Calculated properties

crystal, symmetry, case, functional, remark, ionization energy [eV], observed
Zr2N2O(001) surface, Pnma, 4.2 Å thin film, PBEsol, -, 4.33, -
rutile ZnF2(110) surface, P4_2/mnm, 13.3 Å thin film, WC, -, 8.43, -
wurtzite ZnTe(10-10) surface, -, 3.7 Å thin film, HSE06@PBE, -, 5.84, ZnTe (phase not stated): ionisation energy = 5.76 eV (photothreshold)
Pb3S2Se(11-20) surface, P-3m1, 8.4 Å thin film, PBEsol, -, 4.64, -
HgZnTe2, R3m, "(11-20) surface, 11.1 Å film", r2SCAN+D4, -, 5.25, -
W2MoSeS5, -, 2D sheet, PBEsol, doubtful, 5.55, -
BiSb5Se6Te3, -, 2D sheet, PBE, -, 5.57, -
3R-MoS2, R3m, "sheet, 1 layer", rSCAN, -, 6.20, "MoS2 (2H monolayer, P63/mmc): ionisation energy = 6.02 eV (monolayer, UPS)"
BN, -, "C substituting for N (C_N) in a sheet, 25% C substitution", HSE06@PBE, -, 6.17, -
lead tin oxide (PbSnO2), Imma, "2D sheet, layer number N = 1", rev-vdW-DF2, -, 4.84, -
ordered AlP0.25As0.75(010) surface, Cm, 4.0 Å thin film, PBEsol, -, 5.80, -
cadmium selenide (CdSe), -, "(110) slab, thickness ≈ 13 Å, Te substituted for the outermost Se", MS2, -, 5.41, -